1. Al1 N4 Sc3 in Pm-3m: LDA average volume per atom 10.3 Å³/atom
2. Hf3 Sn1 in Fm-3m: PW91 theoretical bandgap energy 0.00 eV
3. Al1 Ga1 In2 O6 in Cm: r²SCAN (remark: doubtful: two programs disagree under PBEsol) directionally averaged hole effective mass (harmonic mean) 2.368 mₑ
4. Ge1 Si1 in P-6m2, uniaxial strain ∥ [11-20]: -1.6%: GFN1-xTB (tight binding) (remark: without LO-TO splitting) ω_max(Γ) 445 cm^-1; vs expt.: Si0.5Ge0.5 (diamond-type random alloy, Fd-3m): highest zone-centre phonon = 490 cm⁻¹ (film, 300 K, Raman scattering)
5. Co3 Ga8 Lu3 in Immm: PBE formation energy per atom -0.47 eV per atom
6. rutile (TiO2), uniaxial strain ∥ [001]: +1%: PBE lowest q = 0 optical phonon frequency ν_opt (minus sign if imaginary) -117.2 cm^-1, average high-frequency dielectric constant 8.007, polarization-averaged long-wavelength refractive index 2.830; vs expt.: unstrained TiO2 (rutile, P42/mnm): electronic permittivity = 7.37 (weighted mean over directions), refractive index = 2.903 (at 589 nm, higher of two principal indices)
7. Ag3 Li4 Na1 S4 in P-43m: PBE theoretical bandgap energy 1.05 eV
8. C1 O1 V2 in P-6m2: SevenNet-0 (machine-learned potential) modulus of rigidity (Hill average) 35.73 GPa, aggregate Young's modulus Y (VRH) 100.3 GPa, C11 262.3 GPa, C12 130.3 GPa, C13 93.59 GPa, C33 418.8 GPa
9. Cu2O in Pn-3m, +2.4% biaxial strain in the (001) plane, other dimensions held: RPBE (remark: without LO-TO splitting) ω_max(Γ) 536 cm^-1; vs expt.: unstrained Cu2O (cuprite, Pn-3m): highest zone-centre phonon = 605 cm⁻¹ (single crystal, infrared reflectance with Kramers-Kronig transformation)
10. Al2 Ir1 in P4/mmm: PBE average volume per atom 17.3 Å³/atom
11. hexagonal Nd2O3: SevenNet-0 (machine-learned potential) formation energy per atom -3.37 eV per atom; vs expt.: formation enthalpy = -1800 kJ/mol, or -3.74 eV/atom
12. Pt2 Si1 in I4/mmm: PBE average volume per atom 15.8 Å³/atom; vs expt.: volume = 15.49 Å³/atom (diffraction)
13. Al2 Ga2 Ge1 O8 in C2/m, uniaxial strain ∥ [010]: -0.5%: PBEsol theoretical lowest direct band-gap energy E_dir 3.046 eV
14. As2 B4 N1 P1 in Pmm2: PBE+D3(BJ) average volume per atom 14.7 Å³/atom
15. C1 Si7 in P-43m: PET-MAD-S 1.6 (machine-learned potential) H_V (empirical estimate) 10.09 GPa, polycrystalline longitudinal sound velocity 8.816 km/s, polycrystalline transverse sound velocity 5.159 km/s, Debye temperature from elastic wave velocities 659.3 K
16. Si1 Sn3 in P-4m2, -4.5% biaxial strain parallel to (100), zero out-of-plane strain: PBE0 theoretical lowest direct band-gap energy E_dir 0.465 eV
17. lautite (CuAsS), +2% isotropic strain within the (001) plane: r²SCAN theoretical bandgap energy 0.00 eV
18. Ge4 Ni2 Pt1 Ru1 in Pm, +0.75% isotropic strain within the (010) plane: LDA mean density of states in a window of roughly ±0.2 eV centred on E_F 0.325 states/eV per atom, half-trace of the in-plane stress tensor (compression negative) 1.387 GPa
19. MgIn2SbP in P63mc: PBE mean density of states in a window of roughly ±0.2 eV centred on E_F 0.218 states/eV per atom
20. Hg1 S2 Zn1 in P63mc, at a pressure of 4.5 GPa: PBE+U directionally averaged hole effective mass (harmonic mean) 0.274 mₑ
21. Co3 Fe8 Ni1 in Pm-3m: PBEsol formation energy per atom 0.55 eV per atom
22. As4 Ga1 In3 in R3m: r²SCAN average volume per atom 27.1 Å³/atom
23. S1 Se7 W4 in Cm: LDA theoretical bandgap energy 0.78 eV
24. Bi1 Ga3 Ge1 Te7 in P3m1: PBEsol (remark: doubtful: the average over energy may be far from the value at the Fermi level itself, and can even change the other way) mean density of states in a window of roughly ±0.4 eV centred on E_F 0.338 states/eV per atom
25. O2 Si1 in P3221, at a pressure of 9 GPa: PBE theoretical bandgap energy 6.20 eV; vs expt.: O2 Si1 (hexagonal, P3121) at ambient pressure: band gap = 8.9 eV (direct)
26. Bi1 Co1 O2 S1 in Pmm2: rev-vdW-DF2 (remark: not the ground state) mean density of states in a window of roughly ±0.2 eV centred on E_F 0.447 states/eV per atom, electron spin polarization in an energy window around E_F -38.04 %, largest atomic spin magnetic moment 1.730 μ_B
27. S4 Se1 Zn5 in R3m, uniaxial ε_[0001] = +2%, ε_⊥ = 0: PBE+D3 theoretical lowest direct band-gap energy E_dir 1.780 eV
28. ScBi2SbTe6 in R3m, -1.2% biaxial strain in the (0001) plane: PET-MAD-S 1.6+D3(BJ) (machine-learned potential) elastic strain energy 2.075 meV/atom, half-trace of the in-plane stress tensor (compression negative) -0.849 GPa
29. Mo4 S1 Se7 in Pm, uniaxial strain ∥ [100]: -2%: rVV10 directionally averaged hole effective mass (harmonic mean) 1.023 mₑ, elastic strain energy 4.163 meV/atom, uniaxial normal stress (compression negative) -3.215 GPa
30. Ge2 N8 Si3 Sn1 in Pm, -1.2% isotropic strain within the (010) plane: optB88-vdW theoretical bandgap energy 2.42 eV
31. beta-Sn3N4 in P63/m: LDA CBM effective mass 0.14 mₑ
32. C5 Si4 Sn1 in R3m, +4.5% biaxial strain parallel to (0001), zero out-of-plane strain: GFN1-xTB (tight binding) elastic strain energy 68.78 meV/atom, half-trace of the in-plane stress tensor (compression negative) 18.90 GPa